Calculated properties

HfTaNb2S8 (C2/m)
functional: HSE06+D3(BJ)
electronic density of states near the Fermi level (within about 0.4 eV): 0.276 states/eV per atom

Si3Ge6C (#160), under uniaxial strain of +1% in the [0001] direction
functional: PBEsol
atomic volume: 20 Å³/atom

Sr3CuTiO6 (#15)
functional: PET-OMat-S (machine-learned potential)
Hill shear modulus: 52.55 GPa
E_VRH: 133.1 GPa
Hill-averaged Poisson ratio: 0.267
longitudinal wave velocity of the polycrystalline aggregate: 5.722 km/s
speed of sound (shear waves, polycrystal): 3.228 km/s
elastic Debye temperature θ_D: 442.8 K

PtCu3 (Pm-3m), +3% uniaxial strain along [110]
functional: r²SCAN-L
electronic density of states near the Fermi level (within about 0.2 eV): 0.410 states/eV per atom

AlBiSiS (#156)
functional: LDA
atomic volume: 25 Å³/atom

Pt3AgCu4 (#25), under uniaxial strain of -3% in the [010] direction
functional: BEEF-vdW
calculated band-gap energy: 0.0 eV

LaPdIn4Ga2 (P4/mmm)
functional: SevenNet-0 (machine-learned potential)
bulk modulus K: 62 GPa

LaAuZnBi2 (#156)
functional: HSE06
calculated band-gap energy: 0.0 eV

Cd3Hg2ZnTe6 (#156), +1.6% (0001) biaxial strain
functional: Stillinger-Weber (force field)
atomic volume: 33 Å³/atom

NiPd2Co (I4/mmm)
functional: PBEsol
atomic volume: 13 Å³/atom

Ti2N2Se (#194), in the Hf2N2Se lattice
functional: HSE06
calculated band-gap energy: 0.0 eV

Ba2ZnAsBi (#36)
functional: r2SCAN
electronic density of states near the Fermi level (within about 0.2 eV): 0.155 states/eV per atom

PtNO2F6 (Cmmm)
functional: r²SCAN+D3(BJ)
R(589 nm): 15.37 %
refractive index n (λ = 589 nm): 2.195
optical extinction coefficient at a wavelength of 589 nm: 0.409
refractive index n (λ = 193 nm): 1.945
optical extinction coefficient at a wavelength of 193 nm: 0.537

SrAg2SnS3Se (#3)
functional: SevenNet-0 (machine-learned potential)
atomic volume: 26 Å³/atom

Ca2RuO4 (#64), at a pressure of 4 GPa
functional: r2SCAN
a: 12.45 Å
unit-cell parameter b: 5.237 Å
lattice constant c: 5.238 Å
crystal density: 4.769 g/cc
average nearest-neighbor distance: 2.055 Å
shortest bond length from O to its first coordination sphere: 1.920 Å

Ni4Pt3 (#44)
functional: PET-OMat-S (machine-learned potential)
formation energy from the elements: 0.0 eV atom⁻¹

CoNi2Cu5 (#12)
functional: MGGAC
magnetization M: 0.3 μB/atom

rock salt NbC (#225)
functional: MACE-MPA-0 (machine-learned potential)
Hill shear modulus: 176.4 GPa
E_VRH: 450.1 GPa
C11: 663.6 GPa
C12: 170.2 GPa
C44: 140.6 GPa
Hill-averaged Poisson ratio: 0.276
measured: shear modulus = 182 GPa, Young's modulus = 580 GPa, C11 = 620 GPa (rock salt, single crystal), C12 = 200 GPa (rock salt, single crystal), C44 = 150 GPa (rock salt, single crystal), Poisson's ratio = 0.22 (experiment of Brown et al. 1966)

Ti2Pd2Co2ZnAl (#115)
functional: MS0
electronic density of states near the Fermi level (within about 0.2 eV): 0.422 states/eV per atom

WCl3Br (#12)
functional: rev-vdW-DF2
atomic volume: 24 Å³/atom

NbAu6Ag (C2/m)
functional: r2SCAN
electronic density of states near the Fermi level (within about 0.2 eV): 0.423 states/eV per atom

LaAu2InO4 (#12)
functional: HSE06
formation energy from the elements: -1.6 eV atom⁻¹

ordered As2S1.5Te1.5, 2D form, biaxial in-plane strain ε = -1.5%
functional: MACE-MPA-0 (machine-learned potential)
strain energy per atom: 1.721 meV/atom
average in-plane stress (tensile positive): -0.694 N/m

TiCu2Al (#225), -1.2% (111) biaxial strain
functional: HSE06
electronic density of states near the Fermi level (within about 0.2 eV): 0.311 states/eV per atom
average Fermi velocity: 6.936 10⁵ m/s